Relaxed structures from a DFT study of interstitial Au in SrBi2Ta2O9 (Cmc21)

They can include metastable forms and reference structures, such as a clean host or a free molecule. Learned potentials proposed many of the starting structures, and made any amorphous part.

A periodic cell (AuBi16O72Sr8Ta16, charge +2, net moment 1 μB), relaxed in DD-RSH-CAM with forces of up to 0.13 eV/Å left:
113
Lattice="0 0 -11.1166 0 11.1055 -5.5583 12.5713 -2.7764 0" pbc="T T T"
O 10.49 8.344 -15.494
O 1.693 8.334 -15.441
O 6.251 8.526 -15.21
O 3.907 7.242 -14.172
O 12.556 3.942 -14.077
O 8.672 4.554 -14.112
Ta 10.514 4.168 -13.995
Ta 2.087 6.942 -14.024
Sr 12.557 6.94 -14.026
Bi 5.195 9.774 -13.72
Bi 5.096 4.027 -13.475
Bi 7.632 6.696 -13.444
O 10.489 2.723 -12.701
O 2.064 5.503 -12.692
O 10.884 5.524 -12.655
O 1.711 8.289 -12.651
O 10.514 8.285 -12.708
O 6.32 8.316 -12.535
O 6.375 5.387 -12.39
O 6.225 2.632 -12.32
O 8.657 6.582 -11.375
O 8.648 0.997 -11.312
O 12.568 1.608 -11.329
Ta 1.938 4.066 -11.326
O 3.915 9.469 -11.341
Ta 2.017 9.704 -11.266
O 0.002 9.914 -11.295
Sr 12.532 -1.463 -11.24
Ta 10.476 1.362 -11.226
O 3.889 3.771 -11.25
Sr 12.558 4.159 -11.243
Ta 10.478 6.925 -11.231
Bi 5.04 7.69 -11.022
Bi 7.634 -1.202 -10.679
Bi 5.031 1.6 -10.633
Bi 7.499 4.312 -10.621
O 2.045 0.014 -9.917
O 10.905 0.012 -9.9
O 1.651 2.759 -9.905
O 10.523 2.788 -9.925
O 1.993 5.512 -9.906
O 10.864 5.562 -9.885
O 1.717 8.34 -9.889
O 10.505 8.35 -9.925
Au 4.129 5.336 -9.804
O 6.262 8.64 -9.657
O 6.255 5.62 -9.566
O 6.337 0.074 -9.55
O 6.277 2.846 -9.533
O 8.687 -0.993 -8.627
O 3.898 1.685 -8.568
O 8.652 4.489 -8.566
O 0.002 6.715 -8.566
O 3.869 7.149 -8.58
O 12.555 -1.629 -8.542
Ta 10.519 -1.388 -8.458
Ta 2.049 1.403 -8.455
Sr 12.561 1.399 -8.455
Ta 10.479 4.175 -8.463
Sr 12.538 6.962 -8.459
Ta 1.984 6.987 -8.401
Bi 7.649 1.211 -7.856
Bi 7.48 6.685 -7.871
Bi 5.064 9.549 -7.806
Bi 5.066 3.817 -7.62
O 10.536 2.735 -7.153
O 2.005 -0.035 -7.148
O 10.885 -0.032 -7.112
O 1.691 2.756 -7.112
O 2.006 5.517 -7.124
O 10.891 5.511 -7.113
O 1.674 8.31 -7.097
O 10.523 8.29 -7.15
O 6.39 -0.119 -6.839
O 6.236 8.133 -6.824
O 6.321 5.35 -6.716
O 6.372 2.572 -6.635
O 8.657 6.56 -5.863
O 8.686 1.03 -5.831
O 3.896 9.374 -5.817
Sr 12.55 -1.416 -5.686
Ta 10.53 1.382 -5.68
O 12.566 1.592 -5.737
O 3.898 3.792 -5.742
Ta 2.041 4.147 -5.663
Ta 10.491 6.91 -5.685
O 12.56 7.134 -5.744
Ta 2.061 9.72 -5.655
Sr 12.547 4.152 -5.644
Bi 7.681 -1.101 -5.067
Bi 7.579 4.348 -5.063
Bi 5.039 7.101 -5.074
Bi 5.061 1.518 -4.996
O 2.031 0.022 -4.376
O 10.51 2.796 -4.36
O 2.024 5.56 -4.351
O 10.873 0.011 -4.339
O 1.674 2.781 -4.327
O 10.855 5.561 -4.33
O 6.43 0.238 -3.992
O 6.339 5.705 -3.989
O 6.238 2.972 -3.943
O 12.561 -1.613 -2.984
O 8.682 -1 -3.03
O 3.897 1.687 -3.03
Ta 10.517 -1.381 -2.891
Ta 2.063 1.345 -2.942
Sr 12.536 1.401 -2.94
Bi 7.554 1.244 -2.267
O 2.024 -0.041 -1.59
O 1.676 2.734 -1.562
O 10.882 -0.026 -1.542
O 6.357 -0.167 -1.224

A periodic cell (AuBi16O72Sr8Ta16, charge +1), relaxed in DD-RSH-CAM with forces of up to 0.24 eV/Å left:
113
Lattice="0 0 -11.1166 0 11.1055 -5.5583 12.5713 -2.7764 0" pbc="T T T"
O 10.507 8.364 -15.511
O 1.685 8.359 -15.449
O 6.268 8.471 -15.15
O 8.703 4.546 -14.194
O 3.909 7.269 -14.178
O 0.004 6.728 -14.088
Ta 10.531 4.177 -14.012
Ta 2.083 6.965 -14.022
Sr 0.012 9.733 -14.024
Bi 5.162 9.636 -13.592
Bi 5.13 3.953 -13.548
Bi 7.591 6.726 -13.424
O 10.482 2.731 -12.717
O 2.051 5.525 -12.709
O 10.899 5.52 -12.666
O 1.72 8.312 -12.665
O 10.495 8.279 -12.722
O 6.484 5.286 -12.456
O 6.222 2.553 -12.377
O 6.25 8.214 -12.417
O 3.704 3.502 -11.543
O 12.549 1.625 -11.354
O 8.69 6.515 -11.36
O 8.659 0.993 -11.309
Ta 1.922 4.159 -11.262
O 3.918 9.43 -11.299
O 0.002 9.945 -11.328
Sr 12.551 -1.429 -11.228
Ta 10.479 1.369 -11.227
Ta 10.512 6.935 -11.234
Sr 0.007 6.955 -11.238
Ta 2.032 9.746 -11.247
Bi 4.923 7.581 -10.78
Bi 5.178 1.481 -10.667
Bi 7.645 -1.277 -10.636
Bi 7.718 4.355 -10.619
Au 4.747 4.736 -10.402
O 10.481 8.364 -9.952
O 2.035 0.04 -9.941
O 10.909 0.035 -9.889
O 1.621 2.812 -9.875
O 10.518 2.815 -9.942
O 1.989 5.585 -9.939
O 10.91 5.579 -9.892
O 1.682 8.363 -9.909
O 6.402 5.676 -9.617
O 6.249 8.617 -9.583
O 6.37 0.012 -9.51
O 6.459 2.716 -9.518
O 8.692 -1.046 -8.639
O 3.906 1.722 -8.564
O 8.709 4.551 -8.59
O 3.877 7.408 -8.595
O 12.551 -1.627 -8.528
Ta 10.534 -1.384 -8.452
Ta 2.081 1.417 -8.478
O 0.002 6.728 -8.524
Ta 2.083 6.971 -8.46
Sr 0.013 9.732 -8.453
Sr 12.568 1.413 -8.432
Ta 10.551 4.177 -8.445
Bi 7.569 1.228 -7.918
Bi 7.525 6.726 -7.843
Bi 5.042 9.544 -7.79
Bi 5.008 3.873 -7.656
O 2.04 -0.028 -7.165
O 10.511 2.731 -7.163
O 2.108 5.524 -7.167
O 10.506 8.289 -7.168
O 10.873 -0.028 -7.103
O 1.698 2.757 -7.114
O 10.9 5.524 -7.102
O 1.674 8.308 -7.103
O 6.36 -0.138 -6.813
O 6.324 5.37 -6.754
O 6.239 8.148 -6.779
O 6.306 2.567 -6.695
O 8.667 6.565 -5.85
O 3.908 3.793 -5.773
O 0.022 4.399 -5.793
O 12.56 7.165 -5.77
O 3.902 9.381 -5.796
O 8.679 1.029 -5.749
Sr 0.005 1.382 -5.689
Ta 10.498 1.379 -5.676
Ta 2.036 4.164 -5.678
Sr 0.009 6.937 -5.672
Ta 10.517 6.925 -5.681
Ta 2.064 9.713 -5.685
Bi 7.642 -1.122 -5.072
Bi 5.069 1.501 -5.05
Bi 7.612 4.354 -5.089
Bi 5.043 7.087 -5.072
O 2.024 0.05 -4.383
O 10.555 2.808 -4.377
O 2.043 5.588 -4.38
O 10.909 0.029 -4.34
O 1.664 2.812 -4.337
O 10.893 5.583 -4.336
O 6.407 0.218 -3.986
O 6.266 2.947 -4.006
O 6.366 5.704 -4.028
O 8.688 -0.995 -3.054
O 3.878 1.752 -3.054
O 12.544 -1.64 -3.019
Ta 10.532 -1.38 -2.899
Ta 2.05 1.419 -2.9
Sr 12.54 1.422 -2.929
Bi 7.592 1.187 -2.278
O 2.044 -0.03 -1.606
O 1.554 2.742 -1.578
O 10.875 -0.028 -1.546
O 6.378 -0.161 -1.168

A periodic cell (AuBi16O72Sr8Ta16, net moment 1 μB), relaxed in DD-RSH-CAM with forces of up to 0.12 eV/Å left:
113
Lattice="0 0 -11.1166 0 11.1055 -5.5583 12.5713 -2.7764 0" pbc="T T T"
O 10.529 8.348 -15.48
O 1.66 8.341 -15.446
O 6.212 8.485 -15.14
O 8.705 4.514 -14.169
O 3.888 7.308 -14.174
O 0.037 6.652 -14.139
Ta 10.533 4.169 -14.025
Ta 2.046 6.935 -14.01
Sr 0.037 9.74 -14.046
Bi 7.505 6.702 -13.493
Bi 4.975 3.963 -13.37
Bi 5.004 9.476 -13.416
O 10.538 2.743 -12.707
O 2.086 5.503 -12.702
O 11.065 5.499 -12.709
O 1.696 8.278 -12.663
O 10.492 8.28 -12.697
O 1.734 2.751 -12.639
O 6.334 5.338 -12.356
O 6.185 8.1 -12.377
O 6.195 2.605 -12.289
O 8.858 6.113 -11.714
O 8.681 1.036 -11.35
O 3.887 9.351 -11.375
O 0.014 9.913 -11.371
O 3.91 3.775 -11.303
O 0.022 4.378 -11.307
Ta 10.603 6.881 -11.29
Sr 0.001 1.38 -11.236
Ta 10.515 1.363 -11.243
Ta 2.071 4.145 -11.215
Sr 0.026 6.889 -11.219
Ta 2.067 9.694 -11.232
Bi 7.446 4.291 -10.662
Bi 7.517 -1.238 -10.646
Bi 4.963 1.54 -10.628
Bi 4.969 7.133 -10.612
Au 8.272 7.562 -10.144
O 2.034 0.019 -9.929
O 10.892 0.014 -9.88
O 1.674 2.793 -9.873
O 10.546 2.798 -9.927
O 2.072 5.588 -9.923
O 10.925 5.566 -9.886
O 1.674 8.351 -9.884
O 10.794 8.389 -9.918
O 6.322 0.151 -9.584
O 6.222 5.625 -9.558
O 6.103 8.586 -9.605
O 6.206 2.83 -9.502
O 8.669 -1.043 -8.601
O 3.88 1.729 -8.598
O 8.67 4.477 -8.556
O 3.885 7.328 -8.566
O 12.565 -1.623 -8.52
Ta 10.486 -1.379 -8.46
Sr 12.56 1.397 -8.454
Ta 10.492 4.168 -8.468
O 0.019 6.701 -8.516
Sr 12.567 6.969 -8.451
Ta 2.04 1.39 -8.448
Ta 2.048 6.944 -8.44
Bi 7.437 1.257 -7.97
Bi 4.965 3.941 -7.852
Bi 5.029 9.495 -7.886
Bi 7.521 6.634 -7.644
O 2.09 5.504 -7.152
O 10.473 8.3 -7.154
O 2.054 -0.047 -7.15
O 10.873 -0.035 -7.098
O 1.68 2.738 -7.108
O 10.535 2.736 -7.148
O 10.877 5.53 -7.114
O 1.676 8.299 -7.092
O 6.3 -0.14 -6.843
O 6.191 2.587 -6.784
O 6.229 8.151 -6.765
O 6.235 5.294 -6.678
O 8.669 1.04 -5.752
O 3.882 3.733 -5.802
O 0.019 4.387 -5.774
O 8.674 6.565 -5.757
O 12.56 7.178 -5.784
Sr 0.004 1.365 -5.684
Ta 10.512 1.377 -5.682
Ta 2.048 4.145 -5.667
Sr 12.564 4.136 -5.689
Ta 10.539 6.93 -5.681
O 3.894 9.307 -5.745
Ta 2.08 9.688 -5.673
Bi 7.527 -0.918 -5.146
Bi 4.925 1.628 -5.054
Bi 4.969 7.124 -5.056
Bi 7.489 4.273 -5.034
O 2.03 0.023 -4.365
O 10.545 2.803 -4.375
O 2.103 5.564 -4.377
O 10.943 0.032 -4.335
O 1.674 2.784 -4.325
O 10.92 5.57 -4.337
O 6.284 0.258 -3.957
O 6.161 2.968 -3.982
O 6.311 5.697 -3.989
O 8.733 -0.884 -3.039
O 3.89 1.777 -3.029
Ta 10.523 -1.374 -2.916
O 0.041 1.208 -2.866
Ta 2.051 1.388 -2.874
Sr 0.012 4.154 -2.881
Bi 7.536 1.2 -2.251
O 2.104 -0.057 -1.588
O 10.914 -0.021 -1.536
O 6.359 -0.201 -1.223

A periodic cell (AuBi16O72Sr8Ta16, charge -1), relaxed in DD-RSH-CAM:
113
Lattice="0 0 -11.1166 0 11.1055 -5.5583 12.5713 -2.7764 0" pbc="T T T"
O 10.501 8.382 -15.49
O 1.678 8.361 -15.445
O 6.186 8.518 -15.138
O 0.047 6.655 -14.171
O 3.876 7.309 -14.184
Sr 0.114 9.826 -14.129
Ta 2.004 6.952 -13.995
Ta 10.442 4.359 -13.828
Bi 4.99 3.937 -13.41
Bi 7.556 6.625 -13.423
Bi 4.977 9.466 -13.42
O 2.064 5.513 -12.684
O 11.594 5.535 -12.684
O 10.555 8.234 -12.73
O 1.699 2.752 -12.628
O 10.558 2.844 -12.635
O 1.757 8.302 -12.641
O 9.395 5.544 -12.455
O 6.108 8.091 -12.38
O 6.19 2.572 -12.339
O 6.345 5.308 -12.331
O 8.66 1.087 -11.356
Ta 10.689 6.75 -11.425
O 3.901 3.757 -11.329
O 0.011 4.356 -11.286
O 3.904 9.362 -11.307
Sr 12.534 -1.378 -11.243
Ta 10.495 1.363 -11.242
Ta 2.073 4.14 -11.214
Sr 0.104 6.822 -11.151
Ta 2.076 9.715 -11.209
O 0.041 10.004 -11.22
Bi 7.502 -1.233 -10.635
Bi 4.987 1.558 -10.627
Bi 7.471 4.378 -10.575
Bi 4.95 7.179 -10.616
Au 8.251 7.278 -10.538
O 2.017 0.033 -9.93
O 10.853 0.02 -9.871
O 1.679 2.809 -9.858
O 10.537 2.771 -9.868
O 10.896 5.523 -9.923
O 2.084 5.594 -9.915
O 1.684 8.365 -9.861
O 10.668 8.368 -9.907
O 6.335 0.175 -9.57
O 6.153 8.55 -9.573
O 6.202 2.887 -9.526
O 6.142 5.617 -9.471
O 8.65 -1.051 -8.557
O 3.877 1.723 -8.607
O 12.561 -1.575 -8.529
O 8.665 4.49 -8.503
O 0.015 6.705 -8.513
Sr 12.528 6.966 -8.47
O 3.872 7.36 -8.536
Ta 10.476 -1.355 -8.429
Ta 2.046 1.414 -8.44
Sr 12.53 1.388 -8.419
Ta 10.492 4.161 -8.445
Ta 2.049 6.951 -8.412
Bi 7.457 1.219 -7.902
Bi 4.976 3.996 -7.878
Bi 5.026 9.516 -7.862
Bi 7.486 6.698 -7.718
O 2.048 -0.045 -7.15
O 10.842 -0.037 -7.077
O 1.68 2.74 -7.089
O 10.524 2.758 -7.105
O 2.089 5.5 -7.146
O 10.884 5.532 -7.09
O 1.649 8.3 -7.076
O 10.48 8.308 -7.129
O 6.286 -0.153 -6.814
O 6.16 2.586 -6.803
O 6.231 8.186 -6.751
O 6.215 5.372 -6.737
O 3.871 3.743 -5.765
O 0.003 4.402 -5.756
O 8.657 6.569 -5.796
O 3.883 9.354 -5.782
Sr 12.532 -1.387 -5.669
O 8.648 1.063 -5.721
Ta 10.502 6.953 -5.662
O 12.539 7.173 -5.745
Ta 2.069 9.708 -5.688
Ta 10.485 1.447 -5.591
Ta 2.044 4.16 -5.644
Sr 12.509 4.161 -5.607
Bi 7.515 -1.011 -5.097
Bi 4.937 1.626 -5.09
Bi 7.522 4.261 -5.078
Bi 4.974 7.098 -5.017
O 2.095 0.06 -4.359
O 2.117 5.577 -4.372
O 10.915 0.035 -4.313
O 1.64 2.803 -4.304
O 10.532 2.811 -4.302
O 10.846 5.63 -4.233
O 6.274 0.231 -3.961
O 6.174 2.95 -4.007
O 6.331 5.698 -4.005
O 8.608 4.364 -3.233
O 8.68 -1.007 -3.076
Ta 10.502 -1.425 -2.963
O 3.875 1.819 -3.014
O 0.019 1.187 -2.891
Ta 2.041 1.412 -2.884
Sr 12.517 1.422 -2.868
Bi 7.523 1.214 -2.273
O 2.07 -0.045 -1.597
O 10.857 0.008 -1.542
O 6.359 -0.19 -1.212

A periodic cell (AuBi16O72Sr8Ta16, charge +3), relaxed in HSE06 with forces of up to 0.11 eV/Å left:
113
Lattice="0 0 -11.1166 0 11.1055 -5.5583 12.5713 -2.7764 0" pbc="T T T"
O 10.427 8.419 -15.51
O 1.7 8.377 -15.421
O 6.302 8.435 -15.079
O 8.643 4.56 -14.083
O -0.001 6.761 -14.074
O 3.938 7.35 -14.133
Ta 10.497 4.206 -14.041
Ta 2.109 6.988 -13.988
Sr 0.025 9.734 -14.027
Bi 7.481 6.764 -13.474
Bi 5.078 9.582 -13.513
O 10.44 8.281 -12.758
O 10.46 2.747 -12.709
O 1.651 2.759 -12.652
O 2.075 5.543 -12.695
O 10.846 5.509 -12.622
O 1.718 8.34 -12.625
O 6.05 5.564 -12.398
O 6.161 2.816 -12.344
O 6.297 8.283 -12.306
O 8.69 0.985 -11.375
O 3.843 3.716 -11.38
Ta 10.55 1.355 -11.25
O 0.001 4.43 -11.307
O 8.682 6.535 -11.33
Ta 10.577 7.08 -11.271
O 12.521 7.207 -11.258
O 3.962 9.471 -11.286
Sr 0.033 1.364 -11.215
Ta 2.068 4.167 -11.22
Sr 0.07 6.956 -11.241
Ta 2.133 9.741 -11.218
Au 6.203 4.242 -10.947
Bi 8.948 4.41 -10.892
Bi 7.577 -1.208 -10.665
Bi 4.959 7.259 -10.703
Bi 4.903 1.366 -10.612
O 10.493 2.833 -9.951
O 10.798 5.515 -9.974
O 2.054 0.051 -9.941
O 10.917 0.051 -9.854
O 2.098 5.621 -9.91
O 1.703 8.383 -9.867
O 10.418 8.424 -9.937
O 1.67 2.817 -9.843
O 6.135 2.83 -9.59
O 6.051 5.652 -9.569
O 6.269 0.066 -9.519
O 6.286 8.459 -9.545
O 8.732 4.515 -8.743
O 8.652 -0.944 -8.572
O 3.915 1.609 -8.586
O 12.546 -1.628 -8.517
Ta 10.497 -1.316 -8.465
O 12.553 3.961 -8.544
O 3.934 7.383 -8.519
Ta 2.049 1.404 -8.446
Sr 0.049 4.19 -8.422
Ta 2.128 6.983 -8.447
Sr 0.03 9.757 -8.431
Ta 10.609 4.168 -8.334
Bi 7.601 1.225 -7.872
Bi 7.5 6.724 -7.915
Bi 5.056 9.545 -7.882
Bi 4.978 3.978 -7.809
O 10.483 2.714 -7.153
O 10.479 8.281 -7.181
O 2.013 -0.036 -7.131
O 10.896 -0.035 -7.072
O 1.737 2.765 -7.083
O 2.087 5.54 -7.148
O 10.892 5.536 -7.075
O 1.666 8.312 -7.083
O 6.341 -0.111 -6.755
O 6.261 2.618 -6.772
O 6.299 5.379 -6.785
O 6.293 8.196 -6.771
O 8.64 6.571 -5.864
O 8.664 1.043 -5.835
O 0.001 4.414 -5.756
O 3.931 9.382 -5.771
Sr 0.066 1.44 -5.652
O 3.934 3.844 -5.742
Ta 2.091 4.192 -5.655
Ta 10.468 6.978 -5.656
O 12.544 7.186 -5.731
Ta 2.08 9.71 -5.675
Ta 10.509 1.363 -5.638
Sr 0.045 6.949 -5.608
Bi 7.531 -1.241 -5.163
Bi 5.077 1.461 -5.187
Bi 7.534 4.343 -5.095
Bi 5.022 7.147 -5.112
O 2.061 0.076 -4.371
O 10.491 2.837 -4.377
O 2.082 5.624 -4.35
O 10.888 0.043 -4.295
O 1.691 2.843 -4.299
O 10.851 5.612 -4.311
O 6.338 0.118 -4.013
O 6.212 2.902 -4.04
O 6.284 5.673 -3.999
O 12.555 -1.622 -2.983
O 3.914 1.792 -3
Ta 10.506 -1.354 -2.867
O 8.669 -0.879 -2.907
Ta 2.058 1.421 -2.882
Sr 0.031 4.226 -2.883
Bi 4.849 3.873 -2.623
Bi 7.626 1.108 -2.326
O 2.07 -0.033 -1.598
O 10.948 -0.027 -1.517
O 6.312 -0.093 -1.183

A periodic cell (AuBi16O72Sr8Ta16, charge +4, atomic moments summing to 0.9 μB), relaxed in r2SCAN with forces of up to 0.16 eV/Å left:
113
Lattice="0 0 -11.1166 0 11.1055 -5.5583 12.5713 -2.7764 0" pbc="T T T"
O 10.427 8.372 -15.502
O 1.741 8.358 -15.399
O 6.329 8.431 -15.2
O 12.565 3.944 -14.068
O 8.596 4.514 -14.058
O 3.988 7.277 -14.107
Ta 10.465 4.169 -13.987
Sr 12.544 6.92 -14.007
Ta 2.138 6.953 -14.015
Bi 5.144 9.749 -13.769
Bi 5.089 4.079 -13.624
Bi 7.621 6.735 -13.596
O 10.473 2.702 -12.698
O 2.125 5.494 -12.679
O 10.478 8.262 -12.712
O 1.761 2.715 -12.639
O 10.846 5.518 -12.62
O 1.741 8.272 -12.614
O 6.435 8.39 -12.54
O 6.285 5.496 -12.403
O 6.281 2.745 -12.272
O 8.574 6.575 -11.362
O 3.985 9.493 -11.376
O 8.574 1.023 -11.302
Ta 1.928 4.069 -11.33
O 0.028 4.433 -11.259
Ta 2.048 9.708 -11.273
O 0.015 9.902 -11.252
Sr 12.527 -1.455 -11.234
Ta 10.407 1.368 -11.216
Sr 12.533 4.199 -11.242
Ta 10.41 6.927 -11.226
Bi 5.055 7.616 -11.162
O 3.966 3.901 -11.076
Bi 7.602 -1.268 -10.82
Bi 5.058 1.564 -10.753
Bi 7.46 4.312 -10.839
O 10.876 0.031 -9.867
O 2.188 0.075 -9.911
O 1.677 2.775 -9.871
O 10.454 2.823 -9.921
O 2.133 5.52 -9.865
O 10.448 8.385 -9.928
O 10.813 5.582 -9.846
O 1.812 8.345 -9.848
Au 4.124 5.4 -9.722
O 6.289 8.491 -9.663
O 6.309 0.059 -9.593
O 6.131 5.545 -9.602
O 6.318 2.807 -9.482
O 8.624 -0.997 -8.579
O 0.026 6.708 -8.59
Ta 10.477 -1.386 -8.458
O -0.001 1.129 -8.538
Ta 10.387 4.192 -8.456
O 8.561 4.518 -8.492
O 3.948 7.014 -8.518
Ta 2.043 1.428 -8.434
Sr 12.532 1.401 -8.437
O 3.957 1.801 -8.433
Ta 1.94 7.02 -8.363
Sr 12.53 6.983 -8.45
Bi 7.697 1.153 -7.954
Bi 5.08 9.589 -7.965
Bi 7.489 6.706 -7.942
Bi 5.11 3.682 -7.726
O 2.051 -0.052 -7.161
O 10.506 2.716 -7.162
O 10.506 8.271 -7.159
O 10.87 -0.043 -7.083
O 1.658 2.754 -7.074
O 1.999 5.514 -7.11
O 10.896 5.497 -7.084
O 1.705 8.323 -7.048
O 6.33 -0.082 -6.825
O 6.235 5.379 -6.761
O 6.307 8.231 -6.813
O 6.468 2.585 -6.602
O 8.595 6.572 -5.886
O 8.634 0.997 -5.782
O 3.947 3.758 -5.841
O 3.966 9.348 -5.781
Sr 12.542 -1.416 -5.651
Ta 10.489 1.383 -5.672
Ta 2.054 4.156 -5.665
O 0.001 4.38 -5.67
Ta 10.461 6.912 -5.685
O 0.001 9.925 -5.676
Sr 12.54 4.169 -5.599
Ta 2.123 9.745 -5.621
Bi 7.663 -1.172 -5.182
Bi 7.586 4.28 -5.157
Bi 5 7.118 -5.183
Bi 5.045 1.431 -5.092
O 2.096 0.042 -4.39
O 10.449 2.822 -4.362
O 10.847 0.024 -4.301
O 1.749 2.799 -4.288
O 2.128 5.579 -4.344
O 10.791 5.578 -4.294
O 6.336 0.09 -3.971
O 6.255 5.601 -4.002
O 6.301 2.865 -3.938
O 8.621 -0.972 -2.961
O 0.01 1.183 -2.958
O 3.982 1.657 -2.997
Ta 10.477 -1.362 -2.882
Ta 2.123 1.334 -2.943
Sr 12.54 1.398 -2.936
Bi 7.562 1.249 -2.395
O 2.076 -0.068 -1.587
O 10.88 -0.019 -1.499
O 6.26 -0.07 -1.221

A periodic cell (AuBi16O72Sr8Ta16, charge +2, net moment 1 μB), relaxed in DD-RSH-CAM with forces of up to 0.19 eV/Å left:
113
Lattice="0 0 -11.1166 0 11.1055 -5.5583 12.5713 -2.7764 0" pbc="T T T"
O 1.722 8.338 -15.455
O 10.555 8.336 -15.47
O 6.229 8.479 -15.108
Ta 10.509 4.123 -14.056
O 8.677 4.457 -14.149
O 0.019 6.72 -14.092
O 3.904 7.321 -14.111
Sr 0.044 9.725 -14.064
Ta 2.061 6.95 -14.007
Bi 7.47 6.815 -13.472
Bi 4.945 9.476 -13.452
Bi 5.005 4.024 -13.364
O 1.679 2.734 -12.667
O 10.551 2.734 -12.708
O 2.062 5.506 -12.709
O 10.893 5.508 -12.679
O 1.692 8.305 -12.658
O 10.507 8.279 -12.691
O 6.202 8.177 -12.389
O 6.21 2.609 -12.338
O 6.345 5.408 -12.32
O 8.671 1.05 -11.38
O 3.926 9.365 -11.371
O 3.903 3.763 -11.331
O 0.005 4.368 -11.304
O 8.684 6.544 -11.25
Ta 10.64 6.844 -11.327
O 0.003 9.934 -11.324
Sr 0.02 1.359 -11.201
Ta 10.505 1.391 -11.214
Ta 2.054 4.14 -11.229
Sr 0.042 6.878 -11.234
Ta 2.109 9.694 -11.227
Bi 4.92 1.586 -10.687
Bi 7.524 -1.228 -10.633
Bi 7.537 4.38 -10.633
Bi 5.056 7.086 -10.604
O 2.069 0.015 -9.924
O 10.871 0.006 -9.883
O 1.68 2.783 -9.889
O 10.524 2.79 -9.917
O 10.917 5.537 -9.903
O 2.059 5.567 -9.931
O 1.695 8.344 -9.894
O 10.578 8.291 -9.907
Au 8.443 8.11 -9.8
O 6.316 0.2 -9.655
O 6.224 2.856 -9.555
O 6.316 8.395 -9.56
O 6.289 5.622 -9.528
O 8.66 -1.099 -8.613
O 3.884 1.782 -8.621
O 8.672 4.458 -8.57
O 3.912 7.273 -8.581
Ta 10.482 -1.388 -8.467
O 0.009 1.159 -8.523
Sr 0.005 4.17 -8.468
Ta 10.522 4.179 -8.455
O 0.013 6.711 -8.542
Ta 2.068 6.948 -8.459
Sr 0.017 9.721 -8.451
Ta 2.055 1.391 -8.446
Bi 7.374 1.444 -8.165
Bi 4.92 3.999 -7.858
Bi 5.079 9.458 -7.872
Bi 7.503 6.59 -7.612
O 2.068 -0.048 -7.146
O 10.853 -0.04 -7.093
O 1.689 2.745 -7.101
O 10.566 2.741 -7.147
O 2.046 5.515 -7.15
O 10.876 5.533 -7.112
O 1.692 8.296 -7.113
O 10.572 8.297 -7.125
O 6.243 -0.009 -6.979
O 6.175 2.656 -6.845
O 6.247 8.127 -6.716
O 6.195 5.347 -6.631
O 3.919 9.342 -5.86
O 8.653 1.146 -5.775
O 3.888 3.815 -5.825
Sr 0.011 1.377 -5.694
Ta 10.544 1.376 -5.708
O 12.569 1.588 -5.745
Ta 2.048 4.158 -5.677
O 8.68 6.575 -5.741
Sr 0.023 6.927 -5.687
Ta 10.538 6.922 -5.665
Ta 2.082 9.699 -5.688
O 0.015 9.907 -5.738
Bi 7.531 -0.64 -5.471
Bi 4.902 1.671 -5.075
Bi 4.984 7.123 -5.064
Bi 7.512 4.29 -4.99
O 2.054 0.018 -4.371
O 10.554 2.797 -4.375
O 2.059 5.575 -4.363
O 10.857 0.011 -4.332
O 1.698 2.788 -4.333
O 10.9 5.555 -4.326
O 6.307 0.301 -4.108
O 6.141 3.011 -3.994
O 6.335 5.751 -3.944
O 8.704 -1.17 -3.022
O 0.003 1.161 -3.01
O 3.898 1.758 -3.027
Ta 2.077 1.395 -2.896
Sr 0.03 4.191 -2.894
Ta 10.589 -1.34 -2.845
Bi 7.504 1.227 -2.255
O 2.042 -0.04 -1.596
O 10.9 -0.02 -1.539
O 6.337 -0.199 -1.274
